Hf2Ru4SnGe (R-3m); HSE06 hybrid DFT; calculated minimum direct band gap 0.42 eV; bandgap calculated with spin–orbit coupling (SOC) 0.38 eV
orthorhombic MoSi2 (molybdenum disilicide) (Cccm); HSE06 hybrid DFT; calculated minimum direct band gap 0.35 eV
rhombohedral Ga4Be2NiLi2NaAs4 (R-3m); DFT (PBEsol); magnetic moment per atom 0.00 μB/atom
cubic Sn3Ca (Pm-3m); r2SCAN meta-GGA; ΔEf -0.36 eV per atom; vs observed: formation enthalpy = -179.9 kJ/mol (powder, 298 K, experimental value quoted from Kubaschewski and Villa)
orthorhombic Al2GaAs3 (Imm2); r2SCAN meta-GGA; volume 22.9 Å³ per atom
tetragonal ZnS (zinc sulfide) (P4_2/mnm), temperature: 300; HSE06 hybrid DFT; lattice contribution to the thermal conductivity at 300 K, maximum over all directions (Boltzmann transport, HSE06) 22.29 W/mK; average lattice thermal conductivity without isotope scattering at 300 K from the Boltzmann transport equation using HSE06 19.07 W/mK; relative contribution of four-phonon processes to the scattering of heat-carrying modes at 300 K, from the Boltzmann transport equation with HSE06 15.7 %; cutoff MFP giving half of the total lattice thermal conductivity at 300 K by the BTE with the HSE06 hybrid functional 263.2 nm; lattice thermal conductivity κa at 300 K (Boltzmann transport, HSE06 hybrid functional) 16.14 W/mK; HSE06 phonon thermal conductivity in the b direction at 300 K from Boltzmann transport theory 16.14 W/mK; vs observed: ZnS (wurtzite, P63mc): thermal conductivity = 27 W/(m K) (in the basal plane)
cubic OsWTa2 (Fm-3m); r2SCAN meta-GGA; calculated energy gap 0.00 eV
cubic Rh2Sb (Fm-3m), (100) surface plane; r2SCAN meta-GGA; surface energy σ 1.59 J/m^2
trigonal SnP (tin monophosphide) (P-3m1); r2SCAN meta-GGA; magnetic moment per atom 0.00 μB/atom
tetragonal AlGa2Fe (P4_2/mnm); r2SCAN meta-GGA; incompressibility 104 GPa
trigonal PtNiS2Br2 (P-3m1); r2SCAN+rVV10; volume 21.2 Å³ per atom
YAgO2 (R-3m); r2SCAN meta-GGA; αV/3 at 300 K (r2SCAN, full QHA) 3.6 ×10⁻⁶ K⁻¹; percentage of the positive CTE contribution offset by negative-Grüneisen modes at 300 K (r2SCAN) 39 %
rhombohedral Ga6Zn8Cu3Y2 (R-3m), (10-11) surface plane, differently terminated; DFT (PBEsol); surface energy σ 1.03 J/m^2
tetragonal ThSrAsP (I4_1md); r2SCAN+rVV10; volumetric mass density 6.29 g cm⁻³; energy relative to the most stable decomposition products 37 meV/atom; energy of cohesion 5.29 eV per atom
SrAg6Al4Ge2O12 (Cm); r2SCAN meta-GGA; volume 12.4 Å³ per atom
orthorhombic Be2CuBS4 (Pmc2_1); r2SCAN meta-GGA; volumetric mass density 3.21 g cm⁻³; energy relative to the most stable decomposition products 3 meV/atom; energy of cohesion 4.51 eV per atom
rhombohedral Co3Mn (R-3m); r2SCAN meta-GGA; ΔEf -0.07 eV per atom
cubic pyrochlore bismuth pyrotitanate; r2SCAN meta-GGA; r2SCAN high-frequency relative permittivity 7.43
orthorhombic AuRa (Pnma), (101) surface plane; r2SCAN meta-GGA; surface energy σ 0.47 J/m^2
trigonal AlGaGe2Si4Te2 (P3m1); r2SCAN+rVV10; magnetic moment per atom 0.00 μB/atom
tetragonal SrCrO4 (strontium chromate) (I4_1/a), (001) surface plane, NM calculation; r2SCAN meta-GGA; surface energy σ 0.47 J/m^2
cubic Co4K3As4 (I-43m); r2SCAN meta-GGA; volumetric mass density 5.11 g cm⁻³; energy relative to the most stable decomposition products 194 meV/atom; energy of cohesion 3.19 eV per atom; density of states at the Fermi energy 0.56 per eV per atom
orthorhombic GaMg2 (Pnma), (101) surface plane; r2SCAN meta-GGA; WF 3.68 eV
monoclinic Sc2Si2O7 (scandium disilicate) (C2/m), temperature: 300; Boltzmann equation in PET-MAD, on a structure that the potential relaxed and DFT didn't; relative coherence contribution to the lattice thermal conductivity at 300 K (BTE, machine-learned potential) 3.87 %; proportion of heat-carrying phonon scattering due to 4-phonon interactions at 300 K (Peierls-Boltzmann equation, machine-learning force field) 8.6 %; phonon mean-free-path at a normalised accumulated thermal conductivity of 0.5 at 300 K (Peierls–Boltzmann equation, ML interatomic potential) 40.3 nm; a-axis lattice thermal conductivity at 300 K (BTE, machine-learned potential) 10.85 W/mK; κ_lat along the b axis at 300 K from the phonon Boltzmann equation with a machine-learned potential 9.56 W/mK; κL along c at 300 K (MLIP-BTE) 10.34 W/mK; vs observed: thermal conductivity = 9.3 W/(m K) (polycrystal, 295 K, steady-state thermoreflectance)
orthorhombic GeO (germanium monoxide) (P2_12_12_1); r2SCAN meta-GGA; volumetric mass density 4.77 g cm⁻³; energy relative to the most stable decomposition products 190 meV/atom; energy of cohesion 4.53 eV per atom
tetragonal GaTi6SbH2 (I4/mmm); r2SCAN meta-GGA; maximum local magnetic moment 0.40 μ_B; saturation magnetic polarisation Js 0.00 T; magnitude of the spin polarisation of the Fermi-level density of states 0.00 %; ferromagnetic stabilization energy relative to the lowest competing magnetic order -14.8 meV per magnetic atom
tetragonal SnCdAg2Te4 (I-42m), temperature: 300; Boltzmann equation in PET-MAD, on a structure that the potential relaxed and DFT didn't; MLIP-BTE ⟨κ_lat⟩ at 300 K 1.16 W/mK; lattice thermal conductivity along the most conductive direction at 300 K from the Boltzmann transport equation with a machine-learned potential 1.21 W/mK; smallest eigenvalue of κ_lat (ML potential, phonon BTE, T = 300 K) 1.08 W/mK; κph anisotropy ratio (max/min, 300 K, MLFF + BTE) 1.12; mean lattice contribution to the thermal conductivity at 300 K with all elements monoisotopic (Boltzmann equation, machine-learnt potential) 1.17 W/mK; mean ratio of phonon linewidth to phonon frequency at 300 K from the Boltzmann equation with MLIP force constants 5.11 %
orthorhombic RhYO3 (Pnma), gap: own, wavelength: 193, period: 100, width: 30, height: 150; Meep, on r2SCAN with the gap of VASP's r2SCAN; 193 nm extinction ratio as a wire-grid polarizer 32.9 dB; 193 nm transmittance as a wire-grid polarizer 28 %
monoclinic HfPtO4 (P2/m); r2SCAN, at 300 K with vibrations; phonon-corrected volume V at 300 K from the r2SCAN meta-GGA 11.72 Å³ per atom
cubic Al4Be17Co3 (P-43m), spin-orbit: if heavy; r2SCAN meta-GGA; phonon-limited resistivity at 300 K along the most conductive direction (r2SCAN, with any spin-orbit correction) 32.59 uOhm cm; r2SCAN electrical resistivity anisotropy ratio (max/min, including any SOC correction) 1.00; electrical resistivity due to phonon scattering at 77 K in the Ziman approximation, using r2SCAN with any correction for spin-orbit interaction 1.61 uOhm cm; temperature coefficient of the phonon-limited resistivity at 300 K 0.504 % per K; Drude momentum relaxation time of electrons at 300 K in r2SCAN, with any spin-orbit coupling correction included 12.7 fs; unscreened free-carrier plasma energy (r2SCAN meta-GGA, any SOC correction included) 3.43 eV
rhombohedral NbIn2S2 (R3m); r2SCAN+rVV10; calculated energy gap 0.00 eV
monoclinic SnZrSi2Se6 (Pc); r2SCAN+rVV10; magnetic moment per atom 0.00 μB/atom